Calculated properties

crystal, symmetry, system, functional, remark, result, measured
Sn3Ge2Si7, P3m1, -, mTASK, doubtful, me* 0.14 m_0, -
RuS2 (ruthenium disulphide), P6_3/mmc, -, r²SCAN+D3(BJ), -, mean atomic volume 17.7 Å³ per atom, RuS2 (Pa-3): volume = 14.72 Å³/atom (diffraction)
VTe2 (vanadium(IV) telluride), R3m, at 1 gigapascals, rev-vdW-DF2, -, a-axis length 3.579 Å; lattice parameter c 19.71 Å; density 6.976 g/cc; mean nearest-neighbour (NN) spacing 2.691 Å; smallest first-neighbour distance of tellurium 2.688 Å; first-shell Te bond distance (max.) 2.698 Å, -
Pt7Mn3, C2/m, [010] axis strained uniaxially by -1%, PET-OMat-S (machine-learned potential), -, "E_strain 0.631 meV per atom; uniaxial stress (+ tensile, − compressive) -1.286 GPa", -
Ru5NbGe4, P4/mmm, -, DFT (LDA), -, E_f -0.26 eV/atom, -
SnIn2, Fm-3m, at the lattice parameters of In2Ge, PET-OMat-S (machine-learned potential), without LO-TO splitting, ω_max(Γ) 142 cm⁻¹, -
ULi3O4, Pmmm, -, DFT-r2SCAN, -, net spin moment 0.12 μ_B/atom, -
Ga5MgPt4, Cm, [001] axis strained uniaxially by +1%, DFT-r2SCAN, -, mean atomic volume 16.6 Å³ per atom, -
LuNaTe2, P6_3/mmc, -, MACE-MPA-0 (machine-learned potential), -, G_VRH 14.04 GPa; Hill Young's modulus EH 35.85 GPa; elastic constant C11 59.92 GPa; elastic constant C12 15.85 GPa; elastic constant C13 10.36 GPa; elastic constant C33 49.48 GPa, -
Mg3Cd3Se2Te4, P3m1, -, MACE-MPA-0 (machine-learned potential), -, bulk elastic modulus 36 GPa, -
YNaK2Cl6, R-3, (0001) plane strained biaxially by +1.5%, LDA (VWN), -, calculated min. direct gap 4.881 eV, -
PbFCl-type yttrium oxide chloride, -, -, DFT-HSE06, doubtful: it includes the strain energy of another functional's geometry, E_f -3.28 eV/atom, "formation enthalpy = -1005 kJ/mol, or -3.472 eV/atom (powder, 298 K, solution calorimetry in 4 N HCl)"
C14H18Br2At2N2, P-1, "ε = +1.5% along [100], all other strain components zero", PET-MAD-S 1.6 (machine-learned potential), -, "E_strain 0.093 meV per atom; uniaxial stress (+ tensile, − compressive) 0.087 GPa", -
PdIrZr4P2, Pm, -, DFT-r2SCAN, -, N(E) within ~0.2 eV of EF 0.564 states/eV per atom, -
SnAlFe6C2, P4/mmm, "ordered, space group P4/mmm, 67% unlike pairs", DFT-r2SCAN, -, calculated VBM–CBM gap 0.00 eV, -
VRb2FrTe4, I-42m, at the lattice parameters of FrRb2TaTe4, DSH, -, calculated VBM–CBM gap 2.56 eV, -
ZrPdSi, P-62m, -, DFT-r2SCAN, -, bulk elastic modulus 169 GPa, -
HfZrSe2Te2, P-3m1, -, DFT (LDA), -, N(E) within ~0.4 eV of EF 0.252 states/eV per atom, -
Ag2MgGeSe4, C2, -, DFT-HSE06, -, mean atomic volume 26.0 Å³ per atom, -
RbTlSc2Se4, P-6m2, on the lattice of RbTlSc2S4, DFT-HSE06, -, mean nearest-neighbour (NN) spacing 2.788 Å; average Se-site bond length (3 nearest neighbors) 2.662 Å, -
Cu3Pt, Pmm2, [010] axis strained uniaxially by -2%, PET-OMat-S (machine-learned potential), -, mean atomic volume 12.9 Å³ per atom, -
Sn2CuNi8Ag, P3m1, -, MACE-MPA-0 (machine-learned potential), -, E_f 0.04 eV/atom, -
PtCoRhTa, Pmmm, -, SevenNet-0 (machine-learned potential), -, bulk elastic modulus 253 GPa, -
IrRb4S4, C2/m, -, HISS, not the ground state, Debye temperature ΘD from the average sound velocity 165.6 K, -